Computed values

ZnSiN2 (R3m) was studied in PBE+D3, where its bulk elastic modulus equals 169 GPa.
bcc Sb was studied in MACE-MPA-0 (machine-learned potential), where its bulk elastic modulus equals 64 GPa. In the lab, Sb (R-3m) shows a bulk modulus of 38.3 GPa (298 K, isothermal).
Within r2SCAN meta-GGA, fluorite-type PtGa2 (Fm-3m) is found to have a bulk elastic modulus of 136 GPa.
B2 WMo (Pm-3m) (started as P4/mmm) was studied in revPBE, where its bulk elastic modulus equals 285 GPa.
Within DFT (PBEsol), Cs5Sr2Bi3 (I4/mmm) is found to have a bulk elastic modulus of 13 GPa.
Within DFT (PBEsol), cubic Co2CrGa (#225) is found to have a bulk elastic modulus of 228 GPa.
Within MACE-MPA-0 (machine-learned potential), hexagonal C2HfTi (#187) (remark: doubtful: it relaxed to a cell whose proportions differ from the given one's by over 8%) is found to have a bulk elastic modulus of 230 GPa.
Within DFT (PBEsol), fluorite-type PtSn2 is found to have a bulk elastic modulus of 106 GPa.
Within PET-MAD-S 1.6 (machine-learned potential), Sc2GaN3 (I4/mmm) (on the lattice of Sc2AlN3) is found to have a bulk elastic modulus of 234 GPa.
tetragonal CGePb2 (#115) was studied in DFT (PBE), where its bulk elastic modulus equals 48 GPa.
orthorhombic AlN3Sc2 (#44) was studied in DFT (PBEsol), where its bulk elastic modulus equals 162 GPa.
Within PBEsol+D3, hexagonal AlGaIn2O6 (#187) is found to have a bulk elastic modulus of 186 GPa.
Within PET-OMat-S (machine-learned potential), orthorhombic Ag3Se2TaTe2 (#35) is found to have a bulk elastic modulus of 19 GPa.
Within PET-OMat-S (machine-learned potential), orthorhombic Ag2PdSn (#59) is found to have a bulk elastic modulus of 93 GPa.
trigonal B2NP (#156) was studied in GFN1-xTB (tight binding), where its bulk elastic modulus equals 218 GPa.
Within r2SCAN meta-GGA, tetragonal GeSi7 (#115) is found to have a bulk elastic modulus of 95 GPa.
Within PET-OMat-S (machine-learned potential), cubic BiCeCu (#216) is found to have a bulk elastic modulus of 63 GPa.
Within PW91, fcc Ir (Fm-3m) is found to have a bulk elastic modulus of 347 GPa. When it is measured, the bulk modulus is 339 GPa (fcc, high-pressure powder XRD).
Within PET-OMat-S (machine-learned potential), SnSiO4 (C2221) is found to have a bulk elastic modulus of 13 GPa.
epsilon-InSe was studied in PBE+D3(BJ), where its bulk elastic modulus equals 27 GPa. As measured, InSe (R3m) has a bulk modulus of 34.6 GPa (the Reuss average, a lower bound, from the elastic constants).
tetragonal AsMg2RbSe (#119) was studied in MACE-MPA-0 (machine-learned potential), where its bulk elastic modulus equals 31 GPa.
Within MACE-MPA-0 (machine-learned potential), tetragonal BaO2SnTe (#123) is found to have a bulk elastic modulus of 60 GPa.
Within SevenNet-l3i5 (machine-learned potential), cubic K2O6SbTa (#225) is found to have a bulk elastic modulus of 177 GPa.
Within PET-OMAD-S (machine-learned potential), rock salt SeSn is found to have a bulk elastic modulus of 57 GPa. Experiment gives SeSn (Pnma) a bulk modulus of 31 GPa (isothermal).